| compound | space group | functional | remark | result | experiment |
|---|---|---|---|---|---|
| rhombohedral LaGaO3 | R-3c, #167 | MACE-MPA-0 (machine-learned potential) | - | mean atomic volume 12 Å3/atom | volume = 11.91 Å³/atom (diffraction) |
| K2GeClBr5 | I4mm, #107 | PET-OMat-S (machine-learned potential) | - | lowest zone-center optical phonon frequency (negative if imaginary) -32.08 1/cm | - |
| Ti2SnPtS8 | P2/m | r2SCAN+D3(BJ) | doubtful: the gap is so narrow that the bands may be crossed or inverted | calculated energy band gap 0.1 eV | - |
| NbPtS3Se | P3m1, #156 | rVV10 | - | mean atomic volume 21 Å3/atom | - |